Simulation summary

Formula & Symmetry & Case & lab value & Method & Remark & Theoretical VBM–CBM gap [eV] \\
\hline
TaRhP & P$\bar{6}$2m & - & TaRhP (C37 (Co2Si type), Pnma): band gap = 0 eV (a metal, no gap) & WC & - & 0.00 \\
TiCr$_{2}$ & Fd$\bar{3}$m & [001], [110] shear strain component = +1.12% & - & DFT-r2SCAN & - & 0.00 \\
CdTl4P4S & R3m & on the lattice of CdIn4P4S & - & DFT-r2SCAN & - & 0.00 \\
ordered AlAs$_{0.2}$Sb$_{0.8}$ & R3m & - & - & DFT-HSE06 & - & 1.12 \\
Si$_{5}$CGe$_{4}$ & R3m & [0001] axis strained by -3%, remaining dimensions unchanged & - & DFT-HSE06 & - & 0.00 \\
Sr$_{2}$CaNi$_{3}$Si$_{6}$ & C2/m & - & - & DFT-r2SCAN & - & 0.00 \\
ZrMo$_{2}$S$_{8}$ & C2/m & - & - & HSE06+D3(BJ) & - & 0.00 \\
MnPtF$_{6}$ & R$\bar{3}$ & - & - & AM05 & - & 1.53 \\
Pd3Te2 & R32 & - & - & DFT-HSE06 & - & 0.00 \\
MoNAs & Cmc2$_{1}$ & - & - & DFT-PBEsol & - & 0.00 \\
Ga$_{3}$PO$_{7}$ & R3m & - & - & DFT (LDA) & - & 3.42 \\
BeZn$_{3}$S$_{4}$ & R3m & - & - & ωB97X & doubtful: differences from other cells or methods may come from unequal k-meshes, smearings or other settings & 9.07 \\
Cs$_{2}$MgH$_{4}$ & I4/mmm & - & - & DD-RSH-CAM & - & 5.19 \\
CsLuO2 & R-3m & - & - & DFT-HSE06 & - & 3.77 \\
Sr4SbBiO & I4mm & - & - & DFT-HSE06 & - & 1.55 \\
211 MAX phase Ta$_{2}$AlC & - & - & band gap = 0 eV (211 MAX phase, a metal, no gap) & HISS & - & 0.00 \\
Fe$_{2}$AlB$_{2}$ & Cmmm & - & band gap = 0 eV (metallic, no gap) & r2SCAN+rVV10 & - & 0.00 \\
platinum silicide & Pm$\bar{3}$m & lattice fixed to that of RuSi & unstrained PtSi (phase not stated): band gap = 0 eV (metallic, no gap) & DFT-HSE06 & - & 0.00 \\
CaPb2Br6 & C2/m & - & - & DFT-HSE06 & - & 4.15 \\
Cs$_{2}$CdGeCl$_{6}$ & Fm$\bar{3}$m & - & - & HSE12 & - & 3.04 \\
CdMg$_{2}$Te$_{3}$ & Cc & - & - & PBEsol+D3 & - & 1.98 \\
ordered AlP$_{0.5}$As$_{0.5}$ & I$\bar{4}$2d & - & - & PBE0 & - & 2.81 \\
In$_{3}$GaSe$_{2}$S$_{2}$ & R3m & biaxially strained by +2% in the (0001) plane, cell otherwise fixed & - & HSE06+D3(BJ) & - & 1.15 \\
ordered Mg$_{0.25}$Zn$_{0.75}$Te & P3m1 & - & Mg0.25Zn0.75Te (alloy, F-43m): band gap = 2.4 eV (UV-vis-NIR transmittance) & DFT-HSE06 & - & 2.23 \\
In$_{2}$Ag$_{2}$SnSb & P4mm & - & - & HISS+SOC & - & 0.00 \\
Ni$_{5}$Au & P4/mmm & - & - & DFT-HSE06 & - & 0.00 \\
W2InGaO8 & Imm2 & at 3 GPa & - & LAK & - & 0.00 \\
BeHg$_{4}$Se$_{5}$ & I$\bar{4}$ & -1% biaxial strain parallel to (001) & - & DFT-HSE06 & - & 0.58 \\
CsClF$_{6}$ & R$\bar{3}$ & +1.6% biaxial strain parallel to (0001) & - & optB88-vdW & - & 3.26 \\
Ba$_{2}$SbNbO$_{6}$ & C2/m & - & - & AM05 & - & 1.23 \\
CsRbCaCl$_{4}$ & I4mm & -2.4% biaxial strain parallel to (001) & - & DFT-HSE06 & - & 6.42 \\
AuCu$_{3}$ & P6$_{3}$/mmc & lattice fixed to that of PdCu$_{3}$ & unstrained AuCu3 (Fm-3m): band gap = 0 eV (a metal, no gap) & DFT-HSE06 & - & 0.00 \\